crystal; space group; case; functional; remark; result; experimental value
Fr4CdP2; R-3m, no. 166; -; PET-MAD-S 1.6 (machine-learned potential); -; "elastic constant C44 2.01 GPa; Poisson's ratio ν_H in the Hill approximation 0.386; aggregate compressional wave velocity V_P 1.994 km s⁻¹; polycrystalline shear wave velocity 0.861 km s⁻¹; elastic Debye temperature θ_D 80.92 K"; -
AuLi2; Pnma; -; MS-PBEl; -; "D(E) averaged from about 0.4 eV below to about 0.4 eV above E_F 0.302 states/eV per atom; E − E(Immm) 20.21 meV per atom"; -
Ga2AlAs3; I-4m2, no. 119; -; GFN1-xTB (tight binding); -; V/N 23 Å3/atom; -
Fr2ZnCdAs2; P-6m2; +0.5% biaxial strain in the (0001) plane; r2SCAN; -; "unit-cell edge length a 4.464 angstrom; unit cell dimension c 12.03 angstrom; density 6.189 g/cc; average nearest-neighbor distance ⟨d_NN⟩ 3.029 angstrom; shortest Fr nearest-neighbour distance 3.932 angstrom; maximum distance from Fr to its first-shell neighbors 4.464 angstrom"; -
HfNbRuNi; P4mm, no. 99; -; SevenNet-l3i5 (machine-learned potential); -; "G_Hill 12.84 GPa; Young's modulus (Voigt–Reuss–Hill average) 37.69 GPa; elastic constant C11 216.6 GPa; elastic constant C12 162.8 GPa; elastic constant C13 186.6 GPa; elastic constant C33 227.0 GPa"; -
Hf2NbIn; Cmcm, no. 63; -; PET-OMat-S (machine-learned potential); -; formation energy from the elements -0.1 eV atom⁻¹; -
Mg2CdZn2S5; I-4m2; -; r2SCAN; -; direction-averaged hole mass m_h (harmonic mean) 0.590 m_e; -
Ag2SnSbSe4; P2/m, no. 10; on the lattice of Ag2SnSbTe4; r2SCAN; -; D(E) averaged from about 0.2 eV below to about 0.2 eV above E_F 0.282 states/eV per atom; -
cesium vanadium trichloride; P63/mmc, no. 194; -; N12; doubtful: the run may have ended in a false, metastable or unconverged electronic or spin state; largest local spin magnetic moment μ_spin 1.948 Bohr magnetons; ordered moment = 1.97 μB (for V, neutron diffraction)
Zr2TiSn2Se10; P3m1; -0.8% uniaxial strain along [1-100]; HSE06+D3; -; "unit-cell edge length a 3.729 angstrom; unit cell dimension c 31.53 angstrom; density 5.472 g/cc; average nearest-neighbor distance ⟨d_NN⟩ 2.653 angstrom; shortest Ti nearest-neighbour distance 2.580 angstrom; maximum distance from Ti to its first-shell neighbors 2.593 angstrom"; -
Cu6Sn2BiSb; P-6m2, no. 187; -; WC; doubtful: the k-mesh, or the interpolation on it, may be too coarse; D(E) averaged from about 0.2 eV below to about 0.2 eV above E_F 0.328 states/eV per atom; -
TiFe6Ge4Si2; P6/mmm; +1.5% uniaxial strain along [1-100]; PBEsol; doubtful; avg. transverse strain ε_T -0.379 %; -
Sr3Mg2Ag2Bi4; P-3m1, no. 164; -; PET-OMat-S (machine-learned potential); -; V/N 32 Å3/atom; -
Fe2CoNi; P4/mmm, no. 123; on the lattice of Fe2NiPt; SCAN+rVV10; -; magnetic moment per atom 2.0 Bohr magnetons per atom; -
C6H12; P21/c, no. 14; at 3 GPa; vdW-DF-cx; doubtful; direction-averaged hole mass m_h (harmonic mean) 2.086 m_e; -
PtCo4Ni3; Pmm2; -; AM05; doubtful: it includes the strain energy of another functional's geometry; formation energy from the elements 0.0 eV atom⁻¹; -
ordered In0.8Al0.2P0.8As0.2; I-4m2, no. 119; -; r2SCAN; -; "unit-cell edge length a 4.137 angstrom; unit cell dimension c 29.28 angstrom; density 4.539 g/cc; average nearest-neighbor distance ⟨d_NN⟩ 2.515 angstrom"; -
BaGa2Se4; Cccm, no. 66; +2.25% biaxial strain in the (010) plane, other dimensions held; DD-r2SCANH; -; calculated band-gap energy 3.3 eV; -
Hg3Cd5S7Se; P3m1; -; PET-MAD-S 1.6 (machine-learned potential); -; B_0 56 GPa; -
ordered Sn0.5Ge0.5O2; P21/c, no. 14; -; SCAN; -; direction-averaged hole mass m_h (harmonic mean) 1.440 m_e; -
C4H10Cl2N10Zn; C2/c; +3.6% biaxial strain in the (001) plane, other dimensions held; ωB97X; -; calculated E_g (direct) 10.41 eV; -
LaAlO; P4/nmm, no. 129; -1% biaxial strain in the (001) plane; PBEsol; -; "D(E) averaged from about 0.2 eV below to about 0.2 eV above E_F 0.556 states/eV per atom; elastic strain energy 1.687 meV per atom; average of the two in-plane principal stresses (tension taken as positive) -1.140 GPa"; -
MgMnO3; Cmcm, no. 63; on the lattice of MgVO3; r2SCAN; -; magnetic moment per atom 0.6 Bohr magnetons per atom; -
Li2AuTaSe2S2; Fmm2, no. 42; on the lattice of Li2AgTaSe2S2; r2SCAN+SOC; -; CBM effective mass 0.39 m_e; -
ordered Ba0.5Ca0.5NiSi; P4mm, no. 99; -; OFR2; -; calculated band-gap energy 0.0 eV; -
ReIr8; I4/mmm, no. 139; -; HSE12; -; calculated band-gap energy 0.0 eV; -
L12 LuGa3; -; on the lattice of UGa3; HISS; -; calculated band-gap energy 0.0 eV; unstrained LuGa3 (Pm-3m): band gap = 0 eV (a metal, no gap)
CoFe5; Amm2, no. 38; on the lattice of CoNi5; HSE06; -; "D(E) averaged from about 0.2 eV below to about 0.2 eV above E_F 0.429 states/eV per atom; spin polarisation of the electronic states near the Fermi level -53.96 %; largest local spin magnetic moment μ_spin 2.987 Bohr magnetons"; -
NaGaTe2; P-4m2; -; r2SCAN; -; V/N 34 Å3/atom; -
V8CrW; C2/m, no. 12; -; r2SCAN; -; mean bond length between the W site and its 8 nearest neighbours 2.599 angstrom; -
HfPdNiGa; F-43m, no. 216; -; HSE06; -; lowest Γ-point phonon frequency excluding acoustic modes (imaginary reported as negative) 74.23 cm^-1; -
CsGaSe3; Cc, no. 9; -; PET-OMAD-S (machine-learned potential); -; V/N 32 Å3/atom; CsGaSe3 (P21/c): volume = 32.34 Å³/atom (diffraction)